tetragonal Ba2ZrGeO6 in P4/mmm, P4/mmm order with 33% unlike pairs by N12 => V/N 13.2 Å3/atom
NiPtSi2 in Pmn21 by PBEsol => V/N 13.4 Å3/atom
triclinic BaAg2SiTeS2Se in P1 by PBEsol => V/N 24.8 Å3/atom
Zr2Mn3Al in R-3m, at 5 GPa by r2SCAN => V/N 14.3 Å3/atom
rhombohedral TiNb3Co7Cu in R3m by r2SCAN => V/N 12.4 Å3/atom
trigonal ordered Sc0.5Ga0.5N in P3m1, at 1.5 GPa by LDA => V/N 12.4 Å3/atom
hexagonal Ba4Pt2AuZn in P-6m2, +2.4% biaxial strain in the (11-20) plane by PET-OMat-S (machine-learned potential) => V/N 41.7 Å3/atom
monoclinic Ta2Pd4Au3 in C2/m by r2SCAN => V/N 16.0 Å3/atom
Sc2O in I41/amd by PBEsol => V/N 15.1 Å3/atom
triclinic Zr4ZnCdC in P-1 by HSE06 => V/N 19.2 Å3/atom
trigonal TiAgAl3 in P3m1, at 20 GPa by r2SCAN => V/N 15.5 Å3/atom
monoclinic CaSnI4 in C2/m by LDA => V/N 37.5 Å3/atom
C6H8Cl6Cu2N4 in P-1 by r2SCAN+D3(BJ) (remark: not the ground state) => V/N 12.7 Å3/atom; vs lab value: volume 13.16 Å³/atom (293 K, diffraction)
monoclinic AgPtCu2 in P2/c, -1% biaxial strain in the (001) plane by EAM (force field) => V/N 13.5 Å3/atom
triclinic ordered ZnSi0.75Ge0.25O3 in P-1 by HSE06 => V/N 8.5 Å3/atom
A15 Cr3Ge, -0.5% uniaxial strain along [111] by r2SCAN => V/N 11.7 Å3/atom
tetragonal FeCo3Cd4 in P4/mmm by SevenNet-l3i5 (machine-learned potential) (remark: doubtful: it relaxed to a cell whose proportions differ from the given one's by over 8%) => V/N 15.8 Å3/atom
monoclinic ordered HfS0.4Se1.6 in C2/m by r2SCAN+rVV10 => V/N 24.7 Å3/atom
orthorhombic Ni2CuAl in Pmmn by PET-OMat-S (machine-learned potential) => V/N 11.6 Å3/atom
orthorhombic In2Au4BiSb in Amm2 by r2SCAN => V/N 22.4 Å3/atom
tetragonal Sc2FeGa4Sn2 in I4/mmm by PBEsol => V/N 18.5 Å3/atom
orthorhombic Y2TaN3O in Immm, at 5 GPa by vdW-DF3-opt1 => V/N 13.2 Å3/atom
orthorhombic Au4AgGa in Cmmm by HSE06 => V/N 17.3 Å3/atom
Ir7Ni3 in C2/m, +0.75% biaxial strain in the (001) plane by PBEsol => V/N 13.2 Å3/atom